Simulation summary

Measurements on ZnTe (F-43m) find a volume of 28.08 Å³/atom (diffraction). Calculations on trigonal ZnTe in #164 with r2SCAN+D3(BJ) yield a V/N of 28.1 Å³ per atom. With DFT (PBEsol), we obtain for orthorhombic ordered Mg0.25Zn0.75F2 in #71 a V/N of 11.5 Å³ per atom. With DFT (PBEsol), we obtain for tetragonal NbVF6 in #139 (-0.5% uniaxial strain along [110]) a V/N of 15.7 Å³ per atom. As measured, SiS2 (I-42d) has a volume of 21.34 Å³/atom (diffraction). With r2SCAN+D4, we obtain for trigonal SiS2 in #154 a V/N of 21.2 Å³ per atom. With hybrid DFT (HSE06), we obtain for rhombohedral CoPt3Al4 in #146 (at 3 GPa) a V/N of 13.7 Å³ per atom. With hybrid DFT (HSE06), we obtain for rhombohedral Mg2Hg2Se3Te in #160 a V/N of 29.5 Å³ per atom. With DFT (r2SCAN), we obtain for tetragonal Mg2CdZnS4 in #115 a V/N of 22.5 Å³ per atom. Calculations on BaSrAg2P2 in P-3m1 with hybrid DFT (HSE06) yield a V/N of 24.8 Å³ per atom. Calculations on orthorhombic F in #64 with r2SCAN+D3(BJ) (remark: doubtful: two programs disagree under rVV10) yield a V/N of 13.9 Å³ per atom. With DFT (PBEsol), we obtain for tetragonal Ti3Mo2Co in #123 a V/N of 14.4 Å³ per atom. Calculations on rhombohedral NaZr2PTe2 in #166 with BEEF-vdW yield a V/N of 24.6 Å³ per atom. Calculations on monoclinic Cu2Ga2Se3S in #5 with MS1 yield a V/N of 21.1 Å³ per atom.